barium cadmium oxide BaCdO₂ (space group Cmcm, no. 63) by r²SCAN => E_f -1.91 eV/atom
TiGe2N4 (space group R-3) by r²SCAN => E_f -0.59 eV/atom
1T-titanium ditelluride by r²SCAN => E_f -0.83 eV/atom [experiment: formation enthalpy -0.736 eV/atom]
montroydite (HgO) (space group Pnma) by r²SCAN => E_f -0.36 eV/atom [experiment: formation enthalpy -21.71 kcal/mol (montroydite, red form)]
sodium barium oxide Na₂BaO (space group P4/nmm, no. 129) by r2SCAN+rVV10 => E_f -1.22 eV/atom
In(SH)S (space group R3m, no. 160) by r²SCAN => E_f -0.49 eV/atom
monoclinic lanthanum vanadate by r²SCAN => E_f -3.28 eV/atom
Ir-Cu-Ga-Al compound IrCuGaAl (space group Cmme, no. 67) by r²SCAN => E_f -0.56 eV/atom
BiScO2Br2 (space group Pmma) by r2SCAN+rVV10 => E_f -2.13 eV/atom
BiNbO₄ (bismuth niobate) (space group Cmc2₁, no. 36) by HSE => E_f -2.12 eV/atom
rock-salt strontium sulfide (space group Fm3̄m, no. 225) by optB86b-vdW => E_f -2.31 eV/atom [experiment: formation enthalpy -473 kJ/mol (298 K, thermochemical tables)]
tantalum molybdenum selenide TaMoSe (space group P4/nmm, no. 129) by r2SCAN+rVV10 => E_f -0.40 eV/atom
AcZrO₂N (space group Pnma, no. 62) by r2SCAN+rVV10 => E_f -3.10 eV/atom
Pd-Be compound Pd₇Be (space group R3, no. 146) by r²SCAN => E_f -0.09 eV/atom
potassium niobium vanadium oxide K₃Nb₂V₃O₁₄ (space group P31m, no. 157) by r²SCAN => E_f -2.56 eV/atom
Th-Ru compound ThRu (space group Pm3̄m, no. 221) by LDA => E_f -0.24 eV/atom [experiment: ThRu (orthorhombic, Cmcm): formation enthalpy -121.8 kJ/mol (298 K)]
B4 zinc oxide by r²SCAN => E_f -1.64 eV/atom [experiment: formation enthalpy -351 kJ/mol (hexagonal, 298 K)]
Li2PtSi2 (space group I41/amd) by r²SCAN => E_f -0.54 eV/atom
Ba-Sn-Bi compound Ba₂SnBi₂ (space group Imm2, no. 44) by GGA-PBE => E_f -0.72 eV/atom
NaAcPo₂ (space group R3̄m, no. 166) by HSE => E_f -1.39 eV/atom
Cu2MgTe2 (space group P-3m1) by GGA-PBE => E_f -0.28 eV/atom
SrN₂ (strontium diazenide) (space group I4/mmm, no. 139) by r2SCAN+rVV10 => E_f -0.69 eV/atom
lanthanum titanium nitride LaTiN₂ (space group P4/nmm, no. 129) by r²SCAN => E_f -1.69 eV/atom
sodium indium neptunium oxide Na₂InNpO₆ (space group P2₁/c, no. 14) by r²SCAN => E_f -2.28 eV/atom